- CdBiS2Br (C2/m), (010) surface, 8.0 Å thick: DFT (r2SCAN) calculated min. direct gap 2.343 eV
- PbSiO3 (Pm-3m): DFT-PBEsol enthalpy of formation -1.88 eV/atom [experimental value: PbSiO3 (phase not stated): formation enthalpy = -1145.7 kJ/mol (298 K)]
- In2ScGaO6 (R3), Hg substituting for In (site 2 of 2), 1 in 8: DFT-PBEsol lattice parameter a 5.333 Å, c-axis lattice parameter 14.20 Å, average nearest-neighbor distance at the 6-coordinate dopant site 2.310 Å, ΔV/V (per-atom volumes) 0.666 %
- Si3Ge3N8 (Pm), neutral nitrogen vacancy defect (Vac(N)) (site 7 of 8), 28 atoms/cell: DFT-PBE (remark: doubtful) cell spin magnetic moment 0.333 μ_B, highest spin magnetic moment among all atomic sites 0.032 μ_B
- rhombohedral YOF: HSE06@PBE calculated min. direct gap 6.832 eV [experimental value: band gap = 7.2 eV (powder)]
- Cu2Te4BrCl, sheet: hybrid DFT (HSE06) calculated energy gap 1.81 eV
- rutile GeO2 (P42/mnm), (110) surface, 9.4 Å film: r2SCAN+D3(BJ)-ATM calculated min. direct gap 2.098 eV [experimental value: bulk GeO2 (rutile, P42/mnm): band gap = 4.68 eV]
- InGaS2 (R3m), 2D sheet, layer count 1: vdW-DF electron effective mass 0.23 m₀
- MnP-type PtGe: DFT (r2SCAN) near-Fermi-level density of states (DOS, window half-width ≈ 0.2 eV) 0.234 states/eV per atom
- SnPbS2 (P4/mmm), (110) surface, 8.7 Å thick: DFT-PBEsol mean NN distance 2.801 Å, extent of the slab's atomic coordinates along the surface normal 5.690 Å, shortest nearest-neighbor distance 2.752 Å
- Ca3Ag3P2Bi (P3), Se substituting for P (next to 3 Ag and 6 Ca), 1 in 6: DFT-PBE lattice parameter a 7.385 Å, c-axis lattice parameter 4.364 Å, average nearest-neighbor distance at the 9-coordinate dopant site 3.081 Å, ΔV/V (per-atom volumes) 2.255 %
- YIrCoSi2 (I-4m2), (100) surface, 7.9 Å film: DFT-PBE surface formation energy 2.06 J m-2
- InYAl2N4 (P3m1), (11-20) surface, 5.1 Å thick: DFT-PBE mean NN distance 1.933 Å, extent of the slab's atomic coordinates along the surface normal 3.863 Å, shortest nearest-neighbor distance 1.804 Å
- GaAs, neutral gallium vacancy defect (Vac(Ga)), 54-atom supercell, As-rich conditions: DFT-PBEsol ΔEf 2.41 eV
- CsRbB2C14 (Cm), neutral boron vacancy defect (Vac(B)), 36 atoms/cell: revPBE cell spin magnetic moment 1 μ_B, highest spin magnetic moment among all atomic sites 0.628 μ_B
- CoPdNi (P3m1), (11-20) surface, 3.9 Å thick: DFT (r2SCAN) near-Fermi-level density of states (DOS, window half-width ≈ 0.2 eV) 0.913 states/eV per atom, spin polarisation in the vicinity of the Fermi level -66.93 %, highest spin magnetic moment among all atomic sites 2.180 μ_B